DFT results

| compound | space group | case | experiment | method | remark | result |
|---|---|---|---|---|---|---|
| A15 Mo₃Pt | Pm3̄n, cubic | - | a = 4.989 Å (A15) | GGA-PBE | - | lattice constant a 5.009 Å; density 12.76 g/cm³; mean distance to the nearest neighbour 2.579 Å; shortest distance from Pt to its first shell of neighbours 2.800 Å; longest distance from Pt to its first shell of neighbours 2.800 Å |
| TiMoP | Pmn2₁, orthorhombic | (001)-plane biaxial strain: +2.4% | - | GGA-PBEsol | - | longest distance from Ti to its first shell of neighbours 2.817 Å; strain normal to the (001) plane -1.631 % |
| 4H-PbI₂ | - | - | PbI2 (P63mc): band gap 2.46 eV (nanostructure, 6 nm, band-edge photoluminescence peak wavelength) | PBE0 | - | theoretical smallest direct gap 3.521 eV |
| ScAlO₃ | R32, rhombohedral | - | ScAlO3 (perovskite, Pnma): longitudinal speed of sound 10.08 km/s (isotropic aggregate), transverse speed of sound 5.72 km/s (isotropic aggregate) | SevenNet-l3i5 (machine-learned potential) | - | elastic constant C44 90.53 GPa; Poisson's ratio (Hill average) 0.290; longitudinal speed of sound in a polycrystal 9.162 km/s; transverse speed of sound in a polycrystal 4.984 km/s; elastic Debye temperature 759.8 K |
| RbBr | Fm3̄m, cubic | constrained to the RbI lattice | unstrained RbBr (NaCl type, Fm-3m): zone-centre TO phonon 92.5 cm⁻¹ (infrared absorption) | RPBE | without LO-TO splitting | top optical phonon 27 cm⁻¹ |
| NbRe3 | Cmmm | - | - | WC | - | volume 15.4 Å³ per atom |
| delta-TiCu | - | uniaxial ε_[100] = +3.6%, ε⊥ = 0 | - | PET-OMat-S (machine-learned potential) | without LO-TO splitting | top optical phonon 193 cm⁻¹ |
| cubic SnTe | - | - | shear modulus 20.8 GPa (isotropic average of measured elastic constants), Young's modulus 51.2 GPa (ultrasonic pulse echo), C11 112.5 GPa (298 K), C12 2.1 GPa (298 K), C44 11.33 GPa (rock salt, 300 K), Poisson's ratio 0.267 (isotropic average of measured elastic constants) | SevenNet-0 (machine-learned potential) | - | shear modulus (Hill average) 26.48 GPa; Young's modulus (Hill average) 66.69 GPa; elastic constant C11 116.2 GPa; elastic constant C12 11.09 GPa; elastic constant C44 16.10 GPa; Poisson's ratio (Hill average) 0.259 |
| B1 PbSe | - | - | shear modulus 25.3 GPa (rock salt, ultrasonic sound velocity), Young's modulus 65.2 GPa (300 K, ultrasonic pulse-echo), C11 123.7 GPa (300 K), C12 19 GPa (cubic), C44 15.91 GPa (298 K), Poisson's ratio 0.28 | PET-OMat-S (machine-learned potential) | - | shear modulus (Hill average) 22.38 GPa; Young's modulus (Hill average) 57.11 GPa; elastic constant C11 105.9 GPa; elastic constant C12 10.76 GPa; elastic constant C44 12.78 GPa; Poisson's ratio (Hill average) 0.276 |
| Ti₂GeSi₃ | C222, orthorhombic | shear strain of +3.6% between the [010] and [001] directions | - | r2SCAN meta-GGA | - | mean distance to the nearest neighbour 2.542 Å; shortest distance from Ti to its first shell of neighbours 2.555 Å; longest distance from Ti to its first shell of neighbours 2.853 Å |
| FeO | Fm3̄m, cubic | (111)-plane biaxial strain: +0.8% | - | r2SCAN meta-GGA | - | theoretical band gap 0.00 eV |
| SnSi₁₁ | C222, orthorhombic | +1.5% (001) biaxial strain, out-of-plane dimension fixed | - | GFN1-xTB (tight binding) | - | theoretical band gap 0.00 eV |
| AgIn₂ | P6/mmm, hexagonal | - | - | GGA-PBE | doubtful | density of states within about 0.2 eV of the Fermi level 0.424 states/eV per atom |
| Hg2SSe | R3m | - | - | GGA-PBE | without LO-TO splitting | top optical phonon 226 cm⁻¹ |
| K₂PtC₂ | P3̄m1, trigonal | (0001)-plane biaxial strain: -1% | - | GGA-PBE | doubtful | hole mass (harmonic mean over directions) 0.510 m_e |
| Mg2PCl | P-6m2 | - | - | PBE+D4 | - | mean electron mass 0.27 electron masses |